Simulation summary

HSE06+D3 run on CaFe2O4-type strontium indate finished: calculated band gap = 3.69 eV [experimental value: band gap 3.67 eV (orthorhombic, powder, diffuse reflectance)]
PBE run on marcasite-type OsAs2 finished: unit cell dimension a = 5.473 Å, b-axis lattice constant = 6.254 Å, unit-cell parameter c = 3.054 Å [experimental value: a = 5.406, b = 6.175, c = 2.994 Å (298 K, diffraction, on the paper's own axes)]
r2SCAN run on A15 V3Ga (Pm-3n) finished: unit cell dimension a = 4.815 Å [experimental value: a = 4.816 Å (A15)]
PBE0 run on tiemannite (mercury selenide) finished: TO(Γ) frequency = 118 cm⁻¹ [experimental value: zone-centre TO phonon 130 cm⁻¹]
r2SCANh run on rocksalt rubidium chloride (Fm-3m) finished: mean atomic volume = 36.1 Å3/atom [experimental value: volume 35.63 Å³/atom (diffraction)]
revPBE+D3 run on zincblende cadmium selenide (F-43m) finished: elastic stiffness coefficient c33 = 59.3 GPa, elastic stiffness coefficient c44 = 18.9 GPa, elastic stiffness coefficient c66 = 18.9 GPa
HSEsol run on cementite (Fe3C) (Pnma) finished: unit cell dimension a = 5.227 Å, b-axis lattice constant = 6.385 Å, unit-cell parameter c = 4.695 Å [experimental value: a = 5.085, b = 6.737, c = 4.514 Å (40 K, diffraction, on the paper's own axes)]
LAK run on osmium sesquisilicide (Pbcn) finished: mean atomic volume = 14.1 Å3/atom [experimental value: volume 13.74 Å³/atom (diffraction)]
PBE0 run on K2CuGa3Se6 (C2/c) finished: calculated band gap = 2.96 eV
SCAN run on alpha-lithium iridate finished: formation energy per atom = -1.57 eV per atom
LAK run on PbSiO3 (P2/c) finished: mean atomic volume = 15.3 Å3/atom [experimental value: volume 14.93 Å³/atom (diffraction)]
PET-MAD (a learned potential that was trained on r2SCAN), at its own relaxed structure and not DFT's run on Heusler Pd2TiSn finished: formation energy per atom = -0.61 eV per atom
revPBE run on Heusler Ni2HfAl (Fm-3m) finished: unit cell dimension a = 6.132 Å [experimental value: a = 6.081 Å (Cu2MnAl type)]
vdW-DF3-opt2 run on Ba3Bi2TeO9 (P-3c1) finished: unit cell dimension a = 6.222 Å, unit-cell parameter c = 14.772 Å [experimental value: a = 6.183, c = 14.864 Å (diffraction)]
r2SCAN+rVV10 run on dioptase (CuSiO3·H2O) finished: unit cell dimension a = 14.528 Å, unit-cell parameter c = 7.730 Å [experimental value: a = 14.61, c = 7.8 Å (dioptase (phenacite type))]
r2SCAN+rVV10 run on monoclinic TaNi3 finished: cohesive energy = 6.11 eV per atom